First-principles data

LiRhIn2 in Fm-3m by revPBE -> density of states within about 0.2 eV of the Fermi level 0.381 states/eV per atom, mean Fermi velocity 8.841 10⁵ m/s
CsHgAs3O6 in R3, (0001)-plane biaxial strain: -1% by r2SCAN -> lattice constant a 9.704 Å, lattice constant c 7.992 Å, density 5.001 g/cm³, mean distance to the nearest neighbour 1.905 Å, shortest distance from O to its first shell of neighbours 1.679 Å, longest distance from O to its first shell of neighbours 1.823 Å
Nb2Re2Se7Te in Pm by PBE+D3(BJ) -> volume 20.7 Å³ per atom
WMo2CrN4 in P-3m1 by SevenNet-0 (machine-learned potential) -> elastic constant C44 56.98 GPa, Poisson's ratio (Hill average) 0.377, longitudinal speed of sound in a polycrystal 6.468 km/s, transverse speed of sound in a polycrystal 2.876 km/s, elastic Debye temperature 450.2 K
Ca2RuNbO6 in P4/mmm, at 1.5 GPa by PBE -> density of states within about 0.2 eV of the Fermi level 0.332 states/eV per atom, spin polarisation near the Fermi level -0.04 %, largest spin moment on one atom 0.283 μB
CsTiICl2 in P4/mmm by PBEsol -> density of states within about 0.2 eV of the Fermi level 0.754 states/eV per atom, spin polarisation near the Fermi level 100 %, largest spin moment on one atom 1.556 μB
BaLiTeF in P4/nmm, (110)-plane biaxial strain: -0.8% by r2SCAN -> volume 24.5 Å³ per atom
SnO, sheet, +1.5% uniaxial strain in its plane, at right angles to a shortest lattice vector by PBE -> ionization potential 5.33 eV
InSb (indium(III) antimonide) in P4/nmm by PBE+D3(BJ) -> volume 27.6 Å³ per atom [measured: InSb (F-43m): volume = 33.98 Å³/atom (diffraction)]
SrPbZr2O6 in Pmm2 by MACE-MPA-0 (machine-learned potential) -> bulk modulus 127 GPa
ordered In0.5Al0.5P in P-4m2 by PBEsol -> calculated smallest direct gap 1.482 eV [measured: In0.5Al0.5P (zincblende random alloy, F-43m): smallest direct gap = 2.6 eV (film, low-temperature optical absorption)]
NaAu5 in P6/mmm by r2SCAN -> volume 20.5 Å³ per atom
CdGa2PbO6 in P-3m1, in the CdGa2SnO6 lattice by PBE+D3(BJ) -> density of states within about 0.2 eV of the Fermi level 0.211 states/eV per atom
CaLuAl4Ge4 in P2/m, in the SrLuAl4Ge4 lattice by PW91 -> density of states within about 0.2 eV of the Fermi level 0.218 states/eV per atom
GeSi5C6 in P31m by PBE -> hole mass (harmonic mean over directions) 0.664 m_e
ordered In0.25Ga0.75As in P3m1 by PET-OMat-S (machine-learned potential) -> elastic constant C44 27.77 GPa, Poisson's ratio (Hill average) 0.258, Vickers hardness (empirical estimate) 4.872 GPa, longitudinal speed of sound in a polycrystal 4.393 km/s, transverse speed of sound in a polycrystal 2.510 km/s, elastic Debye temperature 282.9 K